Simulation summary

Q: What does PBE give for Bi2GeTe4 (#119)?
A: The lowest optical phonon at the zone centre (negative if imaginary) is -94.96 cm⁻¹.

Q: What does r2SCAN+rVV10 give for MoPtS2Te2 (#187)?
A: The density of states within about 0.2 eV of the Fermi level is 0.528 states/eV per atom.

Q: What does GW (G0W0 from PBEsol) give for ordered In0.25Ga0.25Al0.5N (#111) (at 5 gigapascals)?
A: The computed smallest direct gap is 2.914 eV.

Q: What does PBE+D3(BJ) give for the strontium lead fluoride SrPbF4 (#123) (keeping the SrCaF4 lattice)?
A: The computed smallest direct gap is 4.871 eV.

Task: estimate the HSE03 result for the titanium tungsten oxide Ti3WO8 (#1).
Answer: net magnetic moment 0.17 μB/atom

Q: What does LDA give for 3C-SiC (F-43m) (+1% biaxial strain in the (111) plane)?
A: The computed band gap is 1.25 eV.
Experimentally, unstrained SiC (β (cubic, 3C), F-43m) has a band gap of 2.3 eV.

Q: What does GFN1-xTB (tight binding) give for B20 cobalt monosilicide (+2% uniaxial deformation along [001])?
A: The energy relative to the unstrained cell is 3.260 meV/atom and the uniaxial stress, positive in tension is 4.427 GPa.

Task: estimate the PBEsol result for the molybdenum tin sulfide MoSnS4 (#12).
Answer: density of states within about 0.2 eV of the Fermi level 0.424 states/eV per atom

Q: What does PBE give for ordered Al0.5Ga0.5P0.75As0.25 (#6)?
A: The formation energy is -0.48 eV/atom.

Task: estimate the CHGNet 0.3.0+D3(BJ) (machine-learned potential) result for beta-tin nitride (#176).
Answer: volume 17.0 Å³/atom

Task: estimate the LDA result for VCl3 (vanadium(III) chloride) (#148) (ε_biax = +1.5% in the (0001) plane, all other strains zero) (remark: not the ground state).
Answer: largest spin moment on one atom 1.725 μB

Task: estimate the r²SCAN result for intermetallic Ag3CuIn4 (#25) ((001) biaxial strain, ε = -0.75%).
Answer: longest distance from In to its first shell of neighbours 3.453 Å and strain normal to the (001) plane 1.134 %

Task: estimate the LDA result for the cadmium zinc telluride CdZn2Te3 (#119) (+4.5% [001]/[110] shear strain).
Answer: lowest optical phonon at the zone centre (negative if imaginary) 33.71 cm⁻¹

Task: estimate the LDA result for alpha-tin monosulfide ((100) biaxial strain, ε = -1.2%).
Answer: volume 22.6 Å³/atom
Experimentally, unstrained SnS (Pnma) has a volume of 24.31 Å³/atom (diffraction).

Q: What does MACE-MPA-0 (machine-learned potential) give for CFeSnTi2 (#123) (remark: not the ground state)?
A: The volume is 13.6 Å³/atom.

Task: estimate the vdW-DF-C09 result for RuO2 (ruthenium dioxide) (#205).
Answer: density of states within about 0.4 eV of the Fermi level 0.497 states/eV per atom, shear modulus (Hill average) 162.4 GPa, Young's modulus (Hill average) 416.2 GPa, elastic constant C11 507.4 GPa, elastic constant C12 223.2 GPa and elastic constant C44 177.5 GPa
Experiment gives it a C44 of 144 GPa (cubic Pa-3, Brillouin scattering).